First-principles data

At the r2SCAN+rVV10 level, C17H14ClCuN5O2 (P-1) shows a formation enthalpy of -0.12 eV/atom.
At the r²SCAN level, Ce2Pt4Si2P (Cm) shows a formation enthalpy of -1.24 eV/atom.
At the r²SCAN level, ZnPtRhZr (I-4m2) shows a formation enthalpy of -0.91 eV/atom.
According to r²SCAN, Ag4SrAs2 (P42/mnm) has a formation enthalpy of -0.40 eV/atom.
At the r2SCAN+U+rVV10 level, FeTlNaCl5 (C2/c) shows a formation enthalpy of -1.31 eV/atom.
According to r2SCAN+rVV10, CmOI (P4/nmm) has a formation enthalpy of -2.87 eV/atom.
According to r2SCAN+rVV10, C28H20N4O10 (P-1) has a formation enthalpy of -0.24 eV/atom.
According to r2SCAN+rVV10, AmBr3 (Cmcm) has a formation enthalpy of -1.84 eV/atom.
At the r²SCAN level, Sn3AuPd5 (P63/mcm) shows a formation enthalpy of -0.44 eV/atom.
At the r2SCAN+U level, molybdenum tris(metaphosphate) (Cc) shows a formation enthalpy of -2.36 eV/atom.
According to r2SCAN+rVV10, Na2GaPuBr6 (R3) has a formation enthalpy of -1.56 eV/atom.
According to r²SCAN, Pd5Fe2Mn (Pbam) has a formation enthalpy of -0.22 eV/atom.
According to r²SCAN, In2Ti6Ge (P-62m) has a formation enthalpy of -0.33 eV/atom.
According to r²SCAN, BaPuO3 (Pm-3m) has a formation enthalpy of -3.29 eV/atom. When BaPuO3 (Pnma) is measured, the formation enthalpy is -1661 kJ/mol (a second-law value, by Knudsen-cell mass spectrometry).
At the r²SCAN level, LaPuH5 (Cc) shows a formation enthalpy of -0.66 eV/atom.
At the r2SCAN+rVV10 level, C18H18N2O (P21) shows a formation enthalpy of -0.06 eV/atom.
At the r²SCAN level, Tl2LiSbO6 (R3) shows a formation enthalpy of -1.29 eV/atom.
According to r²SCAN, OsRbF8 (P4/nmm) has a formation enthalpy of -2.09 eV/atom.
At the r²SCAN level, AuLaO2 (Immm) shows a formation enthalpy of -2.35 eV/atom.
At the r²SCAN level, Ba2Cu4SnGe3 (P-4m2) shows a formation enthalpy of -0.30 eV/atom.
At the r²SCAN level, RhV12Ge3 (Pmmm) shows a formation enthalpy of -0.37 eV/atom.
At the r²SCAN level, In2Ir2RhMgY3 (Amm2) shows a formation enthalpy of -0.78 eV/atom.
According to r2SCAN+U, PuRb4O5 (I4/m) has a formation enthalpy of -2.13 eV/atom.
According to r²SCAN, Ga2Mg4N (I41/amd) has a formation enthalpy of -0.44 eV/atom.
At the r²SCAN level, CrMo2W (P4/mmm) shows a formation enthalpy of 0.12 eV/atom.
At the r2SCAN+rVV10 level, Ba4GeBr4 (C2/m) shows a formation enthalpy of -1.92 eV/atom.
At the r²SCAN level, Zr2NpCe3N6 (C2/m) shows a formation enthalpy of -1.78 eV/atom.
According to r2SCAN+rVV10, Na3Tb2SbTe6 (C2/m) has a formation enthalpy of -1.22 eV/atom.
At the r2SCAN+U level, Fe3Li4TeO12 (P2) shows a formation enthalpy of -1.50 eV/atom.
At the r²SCAN level, FeZr6Ge2 (P-62m) shows a formation enthalpy of -0.50 eV/atom.
According to r²SCAN, Zn5ScLa4 (P4/mmm) has a formation enthalpy of -0.32 eV/atom.
At the r²SCAN level, Co3Sn5Ge (C2/m) shows a formation enthalpy of 0.09 eV/atom.